We ran SevenNet-0 (machine-learned potential) on AuAlF6 (R-3) (remark: without LO-TO splitting) and found that its highest zone-center phonon is 570 cm-1.
We ran r2SCAN+D3(BJ) on LaPtI (P-3m1) (+2.25% equibiaxial strain in (0001)) (remark: without LO-TO splitting) and found that its highest zone-center phonon is 164 cm-1.
When Al2ScSn (P4/mmm) is calculated with PET-OMat-S (machine-learned potential) (remark: without LO-TO splitting), the highest zone-center phonon is 269 cm-1.
We ran SevenNet-l3i5 (machine-learned potential) on Mg3CdZn2O6 (P3m1) (remark: without LO-TO splitting) and found that its highest zone-center phonon is 594 cm-1.
When Ba3SiO (Imma) is calculated with r2SCAN (remark: without LO-TO splitting), the highest zone-center phonon is 309 cm-1.
We ran PBEsol on FrScSe2 (P6_3/mmc) (remark: without LO-TO splitting) and found that its highest zone-center phonon is 279 cm-1.
When AuGeBi (P3m1) is calculated with PBEsol (remark: without LO-TO splitting), the highest zone-center phonon is 158 cm-1.
When Ag2CdGeS4 (I-42m) (same cell size and shape as Ag2CdSnS4) is calculated with PBEsol (remark: without LO-TO splitting), the highest zone-center phonon is 333 cm-1.
When RuAu (P4/nmm) is calculated with HISS (remark: without LO-TO splitting), the highest zone-center phonon is 275 cm-1.
When YInF6 (Fm-3m) is calculated with r2SCAN (remark: without LO-TO splitting), the highest zone-center phonon is 618 cm-1.
We ran MACE-MPA-0 (machine-learned potential) on CdZrSeO6 (P312) (remark: without LO-TO splitting) and found that its highest zone-center phonon is 629 cm-1.
We ran rVV10 on MoSe2 (P6_3mc) (remark: without LO-TO splitting) and found that its highest zone-center phonon is 280 cm-1. Experimentally, MoSe2 (bilayer, P63/mmc) has a highest zone-centre phonon of 354 cm⁻¹ (few layers, 2 layers, 4 K, near-resonant Raman).
We ran r2SCAN on OsGaAl (I4mm) (remark: without LO-TO splitting) and found that its highest zone-center phonon is 386 cm-1.
We ran PET-OMat-S (machine-learned potential) on Au3PtGa4 (P4/mmm) (remark: without LO-TO splitting) and found that its highest zone-center phonon is 187 cm-1.
We ran r2SCAN on Cu2GaAlSeS3 (P1) (remark: without LO-TO splitting) and found that its highest zone-center phonon is 432 cm-1.
When Ag2HgGeTe4 (I-42m) (+1% equibiaxial strain in (100)) is calculated with PET-OMat-S+D3(BJ) (machine-learned potential) (remark: without LO-TO splitting), the highest zone-center phonon is 215 cm-1.